Calculated properties

Cs2CuRhF6 (Fm-3m) / LAK / CBM effective mass 1.38 m_e
LaMn2Si2N (Cmmm) / PBEsol / DOS near E_F (about ±0.4 eV) 0.695 states/eV per atom / maximum site-projected spin moment 1.858 μ_B
GaInO3 (R3m) / SCAN / volume per atom 12.1 Å³/atom; vs measured: GaInO3 (P63/mmc): volume = 11.42 Å³/atom (diffraction)
C10H10FeN4O10 (P-1), at 3 GPa / mTASK / CBM effective mass 2.95 m_e
Mg3Sc4Al (P4/mmm) / SevenNet-0 (machine-learned potential) / lowest Γ-point phonon frequency excluding acoustic modes (imaginary reported as negative) 74.01 1/cm
cesium auride (CsAu) (Pm-3m), at 2 GPa / rev-vdW-DF2 / hole effective mass (harmonic mean over directions) 0.122 m_e
Pt2PdCo3 (P3m1) / rMS-RPBEl / DOS near E_F (about ±0.2 eV) 0.876 states/eV per atom / spin polarization near the Fermi level -58.90 % / maximum site-projected spin moment 2.031 μ_B
SnTi3C2Se2 (P3m1) / PBEsol / formation energy -0.69 eV atom⁻¹